{"formula": "NaGdGa4 intermetallic", "sg": "P-6m2", "case": "(0001) facet", "xc": "r2SCAN", "surface energy σ [J m-2]": 0.67}
{"formula": "Ti3ON", "sg": "R3c", "xc": "r2SCAN", "compression modulus [GPa]": 229}
{"formula": "wurtzite-stannite Cu2CdSiSe4", "xc": "r2SCAN", "E_form [eV per atom]": -0.47}
{"formula": "CaInBr3", "sg": "Cmcm", "xc": "a hybrid's calculation of manganese's light (HSE06 ΔSCF on r²SCAN+U's structure, scaled to measurement)", "luminescence energy of divalent manganese [eV]": 2.023}